Calculations on TiPdGe (F-43m) with HSE06 yield a calculated bandgap energy of 0.99 eV.
Calculations on wurtzite GeSi (P6₃mc, no. 186) with HSE06+D3 yield a calculated bandgap energy of 0.92 eV. Measurements on Si0.5Ge0.5 (alloy, amorphous) find an optical gap of 1.45 eV (film, hydrogenated a-Si,Ge:H, about 50 at.% Ge, glow discharge, Tauc plot).
Calculations on Li₂TiCl₆ (C2/m, no. 12) with HSE06 yield a calculated bandgap energy of 3.40 eV.
With r2SCAN, we obtain for La₂MgCu₂ (Cmmm, no. 65) a calculated bandgap energy of 0.00 eV.
Calculations on Na5TaO5 (C2/c) with HSE06 yield a calculated bandgap energy of 4.11 eV.
With HSE06, we obtain for NaCo(CO₃)₂ (P3̄1c, no. 163) a calculated bandgap energy of 4.20 eV.
With HSE06, we obtain for Pb₂HfTiO₆ (I4mm, no. 107) a calculated bandgap energy of 3.41 eV.
Calculations on Zn2I3Cl (P2221) with HSE06 yield a calculated bandgap energy of 4.23 eV.
Calculations on NaNbS₂ (P6₃/mmc, no. 194) with HSE06 yield a calculated bandgap energy of 1.13 eV.
With HSE06, we obtain for Cs₂Ag₂ZrTe₄ (P4₂/mcm, no. 132) a calculated bandgap energy of 2.10 eV.
With HSE06, we obtain for half-Heusler ScPdSb (F4̄3m, no. 216) a calculated bandgap energy of 0.47 eV. When ScPdSb (F-43m) is measured, the band gap is 0.23 eV.
Calculations on MgZrRh₂ (Fm3̄m, no. 225) with r2SCAN yield a calculated bandgap energy of 0.00 eV.